DFT results

ordered MgSn0.5Si0.5O3 [R3], Al on the Si site, 1/4 substitution; DFT-r2SCAN; lattice constant a: 5.044 Å; lattice constant c: 13.72 Å; mean distance from the doped site to its 6 nearest neighbours: 1.924 Å; change in volume per atom: 1.297 %
ordered Hf0.8Zr0.2S2, two-dimensional (2D) nanosheet; DFT-PBEsol; lattice constant a: 6.233 Å; lattice constant b: 17.99 Å; height between the outermost atoms: 2.896 Å
K2AgAs [Cmcm], Cs substituting for K, 1 in 16; DFT-PBE; lattice constant a: 10.21 Å; lattice constant b: 7.985 Å; lattice constant c: 6.162 Å; mean distance from the doped site to its 15 nearest neighbours: 3.833 Å; change in volume per atom: 1.710 %
tolbachite (CuCl2), Au on the Cu site, 16.7% Au doping; PBE+D3(BJ); lattice constant a: 7.039 Å; lattice constant b: 3.342 Å; lattice constant c: 6.700 Å; mean distance from the doped site to its 4 nearest neighbours: 2.337 Å; change in volume per atom: 3.265 %
tetragonal ZrSrO3; DFT-PBE; lattice constant a: 5.815 Å; lattice constant c: 8.403 Å; density: 5.303 g/cm³; mean distance to the nearest neighbour: 2.210 Å; mean distance from Zr to its 6 nearest neighbours: 2.106 Å [experimental value: a = 5.85, c = 8.295 Å (tetragonal, high-temperature form, above 900 C), density 5.3 g/cm³ (tetragonal perovskite, 1173 K, theoretical density)]
RuIn8P6As3 [Cm], pair in the close arrangement; DFT-PBEsol; lattice constant a: 15.44 Å; lattice constant b: 12.45 Å; lattice constant c: 9.858 Å; shortest distance between the two Ru atoms: 3.849 Å
Mo5B2Si [Fmmm], Ga on the Si site, 1/4 substitution; DFT-PBEsol; lattice constant a: 8.503 Å; lattice constant b: 8.507 Å; lattice constant c: 11.04 Å; mean distance from the doped site to its 10 nearest neighbours: 2.621 Å; change in volume per atom: 0.516 %
Zr3SiO8 [P-43m], vanadium on the Si site, 1/4 substitution; DFT-PBEsol; lattice constant a: 5.021 Å; mean distance from the doped site to its 4 nearest neighbours: 1.826 Å; change in volume per atom: 0.601 %
FeV3Zr2 [R-3m], Ti on the Zr site, 1/8 substitution; DFT-PBEsol; lattice constant a: 5.140 Å; lattice constant c: 11.90 Å; mean distance from the doped site to its 16 nearest neighbours: 2.964 Å; change in volume per atom: -1.306 %
Cd2BaSb2 [P-3m1]; DFT-PBEsol; lattice constant a: 4.771 Å; lattice constant c: 7.976 Å [experimental value: a = 4.77, c = 8.08 Å (single crystal, single-crystal X-ray diffraction)]
Al2AsPO8 [P222]; PBE+D3(BJ); lattice constant a: 4.802 Å; lattice constant b: 5.052 Å; lattice constant c: 7.239 Å
face-centered cubic Tc; DFT-PBE; lattice constant a: 3.869 Å; density: 11.22 g/cm³; mean distance to the nearest neighbour: 2.736 Å; shortest distance between two atoms: 2.736 Å [experimental value: Tc (P63/mmc): density 11.4 g/cm³ (298 K, from structural data)]
Si2CGe [Pmn21], In on the Si site (3-fold site), 25% In doping; DFT-PBEsol; lattice constant a: 3.323 Å; lattice constant b: 7.320 Å; lattice constant c: 5.363 Å; mean distance from the doped site to its 3 nearest neighbours: 2.235 Å; change in volume per atom: 10.23 %
B2NP [R3m]; DFT-r2SCAN; lattice constant a: 2.908 Å; lattice constant c: 14.42 Å; density: 3.143 g/cm³; mean distance to the nearest neighbour: 1.691 Å; shortest distance between two atoms: 1.584 Å
ordered Si0.5Ge2.5N4 [Pm]; DFT-PBE; lattice constant a: 8.068 Å; lattice constant b: 3.091 Å; lattice constant c: 8.082 Å
NbTi3O8 [Cmmm]; DFT-PBEsol; lattice constant a: 6.558 Å; lattice constant b: 6.610 Å; lattice constant c: 5.928 Å
ordered In0.5Al0.5As0.5Sb0.5 [P3m1]; DFT-r2SCAN; lattice constant a: 4.327 Å; lattice constant c: 21.38 Å
cubic ZnTe; DFT-PBEsol; lattice constant a: 6.066 Å; density: 5.743 g/cm³; mean distance to the nearest neighbour: 2.627 Å; shortest distance between two atoms: 2.627 Å [experimental value: a = 6.104 Å (300 K), density 5.51 g/cm³ (300 K)]
ScZrGa2 [Pmmm]; DFT-PBEsol; lattice constant a: 3.044 Å; lattice constant b: 3.925 Å; lattice constant c: 6.055 Å; density: 6.326 g/cm³; mean distance to the nearest neighbour: 2.904 Å; shortest distance between two atoms: 2.899 Å
C, two-dimensional (2D) nanosheet; DFT-PBE; lattice constant a: 7.405 Å; height between the outermost atoms: 0.000 Å
cubic SrSi2, As on the Si site, 1/16 substitution; DFT-r2SCAN; lattice constant a: 6.568 Å; mean distance from the doped site to its 3 nearest neighbours: 2.522 Å; change in volume per atom: 1.106 %
InSe, two-dimensional (2D) nanosheet; DFT-PBEsol; lattice constant a: 3.985 Å; mean distance to the nearest neighbour: 2.636 Å; height between the outermost atoms: 5.342 Å; mean distance from In to its 4 nearest neighbours: 2.669 Å
SnHfO4 [Cmmm], in-plane biaxial strain of +3%, (001)-oriented, i.e. {001} in the tetragonal setting; DFT-PBEsol; lattice constant a: 6.977 Å; lattice constant b: 7.029 Å; lattice constant c: 3.148 Å
LuCuS2 [P3m1]; DFT-PBEsol; lattice constant a: 3.803 Å; lattice constant c: 5.997 Å; density: 6.691 g/cm³; mean distance to the nearest neighbour: 2.362 Å; shortest distance between two atoms: 2.268 Å
Ta2O5 [Cmmm]; DFT (LDA); lattice constant a: 3.817 Å; lattice constant b: 12.92 Å; lattice constant c: 3.842 Å; density: 7.743 g/cm³; mean distance to the nearest neighbour: 1.924 Å; shortest distance between two atoms: 1.893 Å [experimental value: Ta2O5 (phase not stated): density 8.2 g/cm³ (given as specific gravity)]
ordered In0.5Al0.5P0.5As0.5 [P3m1]; DFT-PBE; lattice constant a: 4.108 Å; lattice constant c: 6.807 Å; density: 4.134 g/cm³; mean distance to the nearest neighbour: 2.500 Å; shortest distance between two atoms: 2.470 Å
AlCsO2 [Fd-3m], Sn on the Al site, 1/8 substitution; DFT-PBE; lattice constant a: 8.305 Å; mean distance from the doped site to its 4 nearest neighbours: 2.063 Å; change in volume per atom: 3.588 %
rock-salt HfC [Fm-3m], Nb on the Hf site, 25% Nb doping; DFT (LDA); lattice constant a: 4.537 Å; mean distance from the doped site to its 6 nearest neighbours: 2.269 Å; change in volume per atom: -2.659 %
ordered SnS1.5Se0.5 [Cm]; PBE+D3(BJ); lattice constant a: 13.37 Å; lattice constant b: 3.713 Å; lattice constant c: 6.420 Å; density: 4.895 g/cm³; mean distance to the nearest neighbour: 2.606 Å; β of the conventional cell: 118.6 °
AlLaCaO4 [I4mm]; DFT-r2SCAN; lattice constant a: 3.703 Å; lattice constant c: 12.33 Å; density: 5.304 g/cm³; mean distance to the nearest neighbour: 2.056 Å; shortest distance between two atoms: 1.857 Å
Cu3Al [Pmmn]; DFT-PBE; lattice constant a: 4.237 Å; lattice constant b: 5.207 Å; lattice constant c: 4.523 Å
MoTi [Cmmm]; DFT (LDA); lattice constant a: 3.102 Å; lattice constant b: 4.598 Å; lattice constant c: 4.202 Å; density: 7.970 g/cm³; mean distance to the nearest neighbour: 2.611 Å; shortest distance between two atoms: 2.611 Å